First-principles data

DFT-PBE gives ordered In0.5Ga0.5As0.5Sb0.5 [R3m] a lowest optical phonon at the zone centre (negative if imaginary) of 40.10 cm⁻¹.

MEAM (force field) gives MnFeCo6 [P4/mmm] (under uniaxial strain of -0.8% in the [110] direction) an energy relative to the unstrained cell of 0.515 meV/atom and a uniaxial stress, positive in tension of -1.852 GPa.

Experimentally, MgTe (F-43m) has a band gap of 3.6 eV. GW (G0W0@PBE) gives MgTe [Fm-3m] a calculated smallest direct gap of 3.154 eV.

DFT-PBEsol gives RuTe2 [Pa-3] (remark: doubtful) a shear modulus (Hill average) of 83.96 GPa, a Young's modulus (Hill average) of 206.7 GPa, an elastic constant C11 of 265.3 GPa, an elastic constant C12 of 59.26 GPa, an elastic constant C44 of 73.21 GPa and a Poisson's ratio (Hill average) of 0.231.

DFT-PBE gives Ba2TiNbSe6 [P-3m1] a formation energy of -1.44 eV/atom.

LAK predicts that a sheet of SnCdSSe (remark: doubtful) has an electron affinity of 3.40 eV.

DFT (r2SCAN) predicts that Hf2Zr2C3N [R-3m] (biaxially strained by +1% in the (0001) plane) has a strain normal to the (0001) plane of -0.477 %.

r²SCAN+D3(BJ) gives InSbSe3 [R3m] (biaxially strained by +1.5% in the (0001) plane) (remark: without LO-TO splitting) a highest zone-center phonon of 204 cm-1.

DFT (r2SCAN) gives La4MgOS6 [P6_3mc] an electron effective mass of 2.76 m_e.

hybrid DFT (HSE06) predicts that OsRuAs4 [P2/m] (under uniaxial strain of -1.5% in the [001] direction) (remark: doubtful: the step to a band edge, which was taken from another method's bands, may not hold here) has a calculated band gap of 1.13 eV.

DFT (LDA) gives ZnSiN2 [R-3m] a volume of 8.3 Å³/atom.

DFT-PBEsol predicts that Zn2Ni3O5 [R-3m] (AFM, alternating (11-20) planes) (remark: doubtful: the cell isn't fully relaxed) has a magnetic moment of 0.00 μB/atom.

PET-OMat-S (machine-learned potential) predicts that Cd3Pr [R-3m] (biaxially strained by -1% in the (0001) plane) has a volume of 24.7 Å³/atom.

WC gives GeSSe [P3m1] a density of states within about 0.2 eV of the Fermi level of 0.222 states/eV per atom.

HSE03 predicts that an atomically thin sheet of HfSe2 has an ionization potential of 6.00 eV.

DFT (r2SCAN) predicts that GeSi5 [Amm2] has a formation energy of 0.02 eV/atom.